Computed values

formula	symmetry	case	theory	remark	result	experiment
BaHfO9Si3	P-6c2	+1.6% biaxial strain in the (0001) plane	BLYP	-	electron effective mass 0.66 m0	-
Br2Cs4F3Rb	P4/mmm	-	HSE06@PBE	-	calculated direct band gap 5.281 eV	-
NbS2Se2W	P-6m2	at 0.5 GPa	PBE+D3(BJ)	-	lattice parameter a 3.267 angstrom; lattice parameter c 12.31 angstrom; crystal density 7.277 g cm⁻³; mean nearest-neighbour distance 2.497 angstrom; minimum distance from S to its nearest neighbors 2.432 angstrom; distance from S to its farthest first-shell neighbor 2.432 angstrom	-
ordered W0.5Mo0.5S2	-	atomically thin sheet, -0.5% biaxial strain in its plane	GGA-PBE	-	electron effective mass 0.42 m0	-
AsGaInN	P3m1	+1.2% uniaxial strain along [1-100]	GGA-PBEsol	-	lattice parameter a 3.635 angstrom; lattice parameter c 6.597 angstrom; crystal density 6.064 g cm⁻³; mean nearest-neighbour distance 2.235 angstrom; minimum distance from As to its nearest neighbors 2.514 angstrom; distance from As to its farthest first-shell neighbor 2.552 angstrom	-
O6Pb2SnTi	P4mm	-	GGA-PBE	-	bulk modulus B0 71 GPa	-
fcc Co	-	-	GGA-PBEsol	-	density of states N(E) averaged over approximately EF ± 0.2 eV 1.145 states/eV per atom; average Fermi velocity 3.726 10⁵ m/s; spin polarization ratio near the Fermi energy -73.67 %; G_Hill 118.0 GPa; aggregate Young's modulus Y (VRH) 305.5 GPa; elastic tensor component C11 341.1 GPa	Young's modulus = 199.7 GPa (β (fcc), 298 K), C11 = 225 GPa (298 K); Co (hcp, P63/mmc): shear modulus = 76.4 GPa
Ca3P4Zn4	Immm	on the lattice of Ca3Zn4As4	GGA-PBEsol	-	mean nearest-neighbour distance 2.625 angstrom; average distance from the P site to its first coordination shell 2.727 angstrom	-
NbO4Y	Cmmm	-	GW (G0W0 from PBE)	-	calculated E_gap 3.77 eV	NbO4Y (C2/c): band gap = 4.1 eV
C2MoSi	P-4m2	+2% biaxial strain in the (001) plane	AM05	doubtful	strain energy per atom 8.171 meV atom⁻¹	-
BaCr2O8Si2	P-3m1	-	r²SCAN	-	highest spin moment of any atom 2.770 μ_B	-
β-FeTe	-	-	HSE	-	highest spin moment of any atom 3.185 μ_B	ordered moment = 2 μB (for Fe, approximate value, slight excess Fe, neutron diffraction)
NiAs-type CrTe	-	-	PET-OMat-S (machine-learned potential)	without LO-TO splitting	highest-frequency Γ mode without LO–TO splitting 200 1/cm	-
L10 PtZn	P4/mmm	+1% biaxial strain in the (001) plane	revPBE	-	density of states N(E) averaged over approximately EF ± 0.2 eV 0.207 states/eV per atom; average Fermi velocity 11.29 10⁵ m/s	-
C4Ti2VZr	Pmmm	-3.6% biaxial strain in the (001) plane	GGA-PBE	-	average volume per atom 10.1 Å³ per atom	-
SnGeSeTe	Pmc21	+2% biaxial strain in the (100) plane, other dimensions held	LDA	-	strain energy per atom 4.186 meV atom⁻¹; mean in-plane normal stress in the tension-positive convention 1.185 GPa	-
PbSn	I-4m2	-	GGA-PBE	-	lattice parameter a 6.117 angstrom; lattice parameter c 3.306 angstrom; crystal density 8.750 g cm⁻³; mean nearest-neighbour distance 3.168 angstrom; shortest distance between lead and a neighbouring atom 3.168 angstrom	-
BiLiSeTe	Pmn21	-	GW (G0W0 from PBE)	-	calculated E_gap 1.07 eV	-
AlAsGa4N6	P3m1	-	GGA-PBE	-	calculated E_gap 0.21 eV	-
19H-CSi	P3m1	+2.25% biaxial strain in the (11-20) plane, other dimensions held	CHGNet 0.3.0+D3(BJ) (machine-learned potential)	-	strain energy per atom 14.51 meV atom⁻¹; mean in-plane normal stress in the tension-positive convention 9.556 GPa	-
Zr3Mo2N5	R-3m	-1.5% biaxial strain in the (0001) plane, other dimensions held	PET-MAD-S 1.6 (machine-learned potential)	-	strain energy per atom 9.335 meV atom⁻¹; mean in-plane normal stress in the tension-positive convention -9.030 GPa	-
ordered Sc0.25In0.25Al0.5N	P3m1	-2.25% biaxial strain in the (11-20) plane	GGA-PBE	-	lowest optical phonon frequency at Γ (imaginary shown as negative) 82.81 1/cm; relative permittivity εr (electronic contribution, averaged over directions) 5.879; zero-frequency electronic refractive index (directional average) 2.425	-
ordered Ta0.5Nb0.5	Cmmm	+0.75% shear strain between [010] and [001]	SevenNet-l3i5 (machine-learned potential)	without LO-TO splitting	highest-frequency Γ mode without LO–TO splitting 186 1/cm	-
ordered In0.5Ga0.5Se0.25Te0.75	Fmm2	+1.5% biaxial strain in the (100) plane	r²SCAN	-	distance from In to its farthest first-shell neighbor 2.840 angstrom; (100) out-of-plane strain -0.499 %	-
Zr3TaC4	R-3m	-	GGA-PBE	-	calculated E_gap 0.00 eV	-
ordered ZnBr1.5I0.5	P-6m2	-	LDA	-	average volume per atom 28.4 Å³ per atom	-
B2 MgAu	Pm-3m	+3% biaxial strain in the (111) plane	GGA-PBE	-	calculated E_gap 0.00 eV	-
HfS4W	P-6m2	-	MACE-MPA-0 (machine-learned potential)	doubtful: it includes the strain energy of another functional's geometry	ΔEf -0.99 eV per atom	-
CoPtPd2Si4	Pm	-0.75% uniaxial strain along [001]	GGA-PBE	-	density of states N(E) averaged over approximately EF ± 0.2 eV 0.267 states/eV per atom; strain energy per atom 0.428 meV atom⁻¹; stress along the uniaxial loading direction (positive for tension) -1.237 GPa	-
Bi3In4Sb	Amm2	+1.6% uniaxial strain along [010]	SevenNet-l3i5 (machine-learned potential)	-	average volume per atom 31.1 Å³ per atom	-
SnVGe2	P-4m2	-	LAK	-	average volume per atom 27.9 Å³ per atom	-
ordered GaP0.5As0.5	Cm	+3% biaxial strain in the (001) plane	GGA-PBE	-	distance from As to its farthest first-shell neighbor 2.529 angstrom; (001) out-of-plane strain -1.924 %	-